First-principles data

compound & space group & system & theory & remark & result & experimental value \\
\hline
NaIn$_2$GaI$_4$ & #10 & neutral iodine vacancy (next to 1 Ga, 3 In and 2 Na), 32-atom supercell & sX-LDA & doubtful: a hybrid seldom loses a moment, so this one has probably kept a false state from its start & calculated widest gap near the Fermi level 1.134 eV; calculated gap between filled and empty levels 0.000 eV; net spin moment of the cell 0.000 μB; largest spin moment on one atom 0.000 μB & - \\
Hf$_4$PdCu & #123 & neutral hydrogen at an interstitial site, supercell size: 54 atoms, reference: pure elements & MS-PBEl & doubtful: it includes the strain energy of another functional's geometry & defect formation energy -0.55 eV & - \\
VIr$_2$Co & #123 & neutral iridium-on-vanadium antisite defect, 32-atom supercell & hybrid DFT (HSE06) & - & density of states within about 0.4 eV of the Fermi level 0.513 states/eV per atom & - \\
RuIrNi$_2$Al$_4$ & #166 & - & WC & - & density of states within about 0.4 eV of the Fermi level 0.474 states/eV per atom & - \\
Mn$_2$Hg$_5$ & - & slab cut parallel to the (100) plane, approx. thickness 10 Å, Au instead of the outermost Hg & hybrid DFT (HSE06) & - & net moment 1.29 μB/atom & - \\
LaAt$_3$ & #63 & 2D form, 1L & r²SCAN+D4 & - & mean electron mass 1.66 m_e & - \\
CsCuCdSe$_2$ & #67 & - & DFT (r2SCAN) & - & volume 30.0 Å³/atom & - \\
Hf$_5$MnFe$_4$ & #123 & - & r²SCAN+rVV10 & doubtful: it includes the strain energy of another functional's geometry & energy of formation -0.12 eV/atom & - \\
t-selenium & - & antimony on a lattice site, 1-in-27 replacement & r²SCAN+D3(BJ) & - & lattice constant a 4.293 Å; lattice constant c 5.058 Å; mean distance from the doped site to its 2 nearest neighbours 2.619 Å; change in volume per atom -1.404 % & - \\
Y$_2$Sb & #129 & (100) face, 6.6 Å thick film & DFT (LDA) & - & work function 3.42 eV & - \\
SrIrSi & #129 & - & r²SCAN+SOC & - & density of states within about 0.2 eV of the Fermi level 0.457 states/eV per atom & - \\
TaAl & I41/amd & - & r²SCAN+SOC & - & density of states within about 0.2 eV of the Fermi level 0.525 states/eV per atom; mean Fermi velocity 4.920 10⁵ m/s & - \\
ZnAlNO & #29 & (100) face, 8.2 Å thick film & DFT (PBEsol) & - & electron affinity 3.85 eV & - \\
TaW2MoN4 & P-6m2 & (11-20) surface, 7.1 Å film & AM05 & - & work function 3.88 eV & - \\
SnGe$_5$SSe$_5$ & #6 & - & DFT (r2SCAN) & - & lattice constant a 6.824 Å; lattice constant b 3.934 Å; density 5.232 g/cm³; mean distance to the nearest neighbour 2.611 Å; mean distance from Sn to its 6 nearest neighbours 2.998 Å & - \\
AgAt (silver astatide) & #216 & neutral silver vacancy, 32-atom supercell & DFT (r2SCAN) & - & mean outward shift of the defect site's first shell of neighbours -0.182 Å; largest shift of a host atom 0.182 Å & - \\
ceria (CeO$_2$) & - & neutral cerium self-interstitial, 24-atom supercell & DFT (PBEsol) & - & largest shift of a host atom 0.152 Å & - \\
TbH$_2$O$_2$Cl & #11 & - & MACE-MPA-0 (machine-learned potential) & not the ground state & volume 12.3 Å³/atom & volume 11.88 Å³/atom (140 K, diffraction) \\
SrV$_2$O$_6$ (strontium metavanadate) & #12 & (110) face, 6.7 Å thick film & SCAN+rVV10 & doubtful: the cells may differ in a second way, such as a distortion that only some of them made, so their differences needn't come from the stated change & ionization energy 7.04 eV & - \\
Au2Sn2Sb & Cmc21 & Si substituting for Sn (next to 3 Au and 1 Sb), 1 in 12 & hybrid DFT (HSE06) & - & density of states within about 0.4 eV of the Fermi level 0.336 states/eV per atom & - \\
RuPt2CuAl8 & P422 & Ga substituting for Pt (next to 8 Al and 2 Cu), 1 in 8 & GAM & doubtful: the cells may differ in a second way, such as a distortion that only some of them made, so their differences needn't come from the stated change & density of states within about 0.4 eV of the Fermi level 0.418 states/eV per atom & - \\
Pb4Sn2S3Te3 & P3m1 & Al substituting for Sn (next to 3 S and 3 Te), 1 in 6 & PET-OMat-S (machine-learned potential) & - & substitution energy -0.24 eV & - \\
ordered Zr$_{0.5}$Ti$_{0.5}$Te$_2$ & #10 & lithium at the titanium position, 1-in-4 replacement & rVV10 & - & substitution energy 1.26 eV & - \\
La$_2$Pt$_3$InSi$_4$ & #115 & neutral lanthanum vacancy, supercell size: 30 atoms, reference: pure elements & PET-OMAD-S (machine-learned potential) & - & defect formation energy 4.22 eV & - \\
Ca$_8$Rh & #225 & (111) face, 19.1 Å thick film & MGGAC & - & calculated band gap 0.00 eV & - \\
PdAu14In & Amm2 & neutral Au vacancy (site 1 of 7), 32-atom cell, from the pure elements & hybrid DFT (HSE06) & doubtful: it includes the strain energy of another functional's geometry & defect formation energy 0.52 eV & - \\
Ge2Te2S & Cmc21 & (100) surface, 3.8 Å film & DFT (PBEsol) & - & mean distance to the nearest neighbour 2.465 Å; distance between the film's outermost nuclei 2.580 Å; shortest distance between two atoms 2.235 Å & - \\
SrLaAuIn & F-43m & neutral La-on-In antisite, 32-atom cell & DFT (r2SCAN) & - & density of states within about 0.4 eV of the Fermi level 0.660 states/eV per atom & - \\
Ca$_4$Au$_5$In & #123 & (110) face, 7.6 Å thick film & r²SCAN+SOC & - & work function 3.19 eV & - \\
Lu2Cu2Co2As3P & C2 & - & DFT (r2SCAN) & - & energy of formation -0.57 eV/atom & - \\
SrCa$_2$Pd$_2$ & #127 & neutral calcium vacancy, supercell size: 30 atoms, reference: pure elements & DFT (PBEsol) & - & defect formation energy 2.37 eV & - \\
IrPdZnSn & #119 & - & SevenNet-0 (machine-learned potential) & - & shear modulus (Hill average) 13.39 GPa; Young's modulus (Hill average) 39.07 GPa; elastic constant C11 161.2 GPa; elastic constant C12 150.3 GPa; elastic constant C13 154.6 GPa; elastic constant C33 171.0 GPa & - \\